Calculated properties

[r²SCAN] CaCuGa [C2/m]: mean atomic volume = 19.5 Å3/atom
[r²SCAN] BaLaO(102) [P4/nmm, no. 129]: workfunction = 2.44 eV
[GGA-PBEsol] Mg₄Ni₅Sb₄ [R3m, no. 160]: net spin moment = 0.00 μB/atom
[r²SCAN] Sc₁₆Cu₃₂Ga₁₅P [Im3̄m, no. 229]: G = 38 GPa, Young's modulus (Y) = 104 GPa
[r²SCAN] Lu2Se3 [Fddd]: K_0 = 48 GPa
[HSE] K₂PdC₂ [P3̄m1, no. 164]: computed smallest direct band-gap energy E_g,dir = 2.29 eV, computed E_g (with SOC) = 2.19 eV; vs measured: smallest direct gap 2.55 eV (powder, diffuse reflectance), optical gap 2.55 eV (at the absorption edge's inflection point, at an unstated temperature, by diffuse reflectance, on a powder)
[r²SCAN] Bi₃WO₇ [C2, no. 5]: E_f = -1.58 eV/atom
[r²SCAN with the RPA's correction] Hf₃ZrN [Cm, no. 8], neutral N monovacancy (V(N)): formation energy of a neutral vacancy of the highest-electronegativity element, including the random phase approximation correction = 3.62 eV
[HSE] Li₁₀Zn₄O₉ [P4₂/nmc, no. 137]: computed VBM–CBM gap = 4.14 eV
[HSE] Sr₂(CN₂)Cl₂ [C2/m, no. 12]: computed smallest direct band-gap energy E_g,dir = 5.95 eV
[HSE06, as a correction to r²SCAN+rVV10] CsBrF(110) [I4/mmm, no. 139]: IP (HSE06) = 6.54 eV, electron affinity χ of the lowest-energy surface calculated with HSE06 = 2.50 eV
[r²SCAN+rVV10] BaCaSi [Pnma, no. 62]: mean atomic volume = 32.6 Å3/atom
[r²SCAN] Co₁₃Cu₂ [P1̄, no. 2]: density ρ = 8.94 g/cc, formation energy ΔE_cp relative to the most competing phases = 57 meV/atom, cohesive energy E_c = 4.56 eV/atom, N(E_F) = 0.83 per eV per atom
[r²SCAN, against HSE06's band edges] tungsten trioxide [Pbcm, no. 57], W-site Ti (Ti(W)): donor transition level below the conduction band minimum = 1.52 eV, acceptor level position above E_v = 1.38 eV, energy separation between the deepest defect level and the nearest band edge = 1.38 eV, defect luminescence band maximum = 0.67 eV, classical carrier capture barrier ΔE_b = 0.09 eV
[DD-r²SCANH with spin-orbit coupling] Sn2SeS [Pmc21]: offset of the lowest direct gap above the band gap computed with DD-r²SCANH = 0.47 eV
[evGW0] Sr3Ga3Ge2TaO14 [P321]: computed VBM–CBM gap = 6.48 eV
[r²SCAN] KLiMgTe₂ [I4̄m2, no. 119]: mean atomic volume = 31.1 Å3/atom
[rev-vdW-DF2] NbSe₅ [Cmcm, no. 63]: mean atomic volume = 24.8 Å3/atom
[r²SCAN] AlB2-type tantalum diboride(101̄1) [P6/mmm, no. 191]: r2SCAN-calculated energy of nondissociative adsorption of H₂ = -0.34 eV
[r²SCAN] TaNb₅C₆ [C2/m, no. 12]: K_0 = 316 GPa
[r²SCAN+U] johannsenite (CaMnSi₂O₆), neutral O monovacancy (V(O)), O-rich: energy of formation = 5.88 eV
[r²SCAN] Ta₅Au(001) [Cmmm, no. 65]: E_surf = 2.47 J m⁻²
[HSE] Cd₃UO₆ [P2₁/c, no. 14]: computed VBM–CBM gap = 3.58 eV
[r²SCAN] Zr₄PtCu [I422, no. 97]: G = 26 GPa, Young's modulus (Y) = 72 GPa